thulium(III) sulfide [Pnma] was studied in HSE06+D3, where its enthalpy of formation equals -2.4 eV/atom.

A (101) slab of HfZr2N4 [Pnma] was studied in r²SCAN, where its ionization potential equals 5.3 eV.

Within r²SCAN, Mn3Co2 [R-3m] is found to have an E_form of the lowest-energy stoichiometric antisite pair of 0.49 eV.

La6Ga11TaO28 [C2] was studied in r²SCAN, where its enthalpy of formation equals -2.8 eV/atom.

A (101) slab of AuZnAl [Fddd] was studied in r²SCAN, where its electron work function equals 4.2 eV.

Sr4Te3 [R-3m] was studied in vdW-DF3-opt2, where its cell volume per atom equals 40 Å³/atom.

Sn4Se4Br [I4/m] was studied in r2SCAN+rVV10, where its rigidity modulus equals 15 GPa and its Young's modulus of elasticity equals 38 GPa.

Within r²SCAN, a (111) slab of TaW [Fd-3m] is found to have an electron work function of 3.8 eV.

Within r²SCAN, Cs24Pr8InSb15O48 [P3m1] is found to have a cell volume per atom of 24 Å³/atom.

Within r²SCAN, SrPd2Al [Pnma] is found to have a cell volume per atom of 20 Å³/atom.

Li2SnSiS4 [I-42m] was studied in the study of doping limits (r2SCAN, against HSE06's band edges), where its upper limit of the Fermi level under n-type doping, measured down from the CBM equals 1.112 eV.

Within r2SCAN+rVV10, zinc blende ZnS [F-43m] is found to have a cell volume per atom of 19 Å³/atom. Experiment gives it a volume of 19.84 Å³/atom (diffraction).